## β-AgI in P63mc, on the r2SCAN+rVV10 structure
HSE06 with spin-orbit coupling results
computed band gap: 2.25 eV
measured: band gap 2.8 eV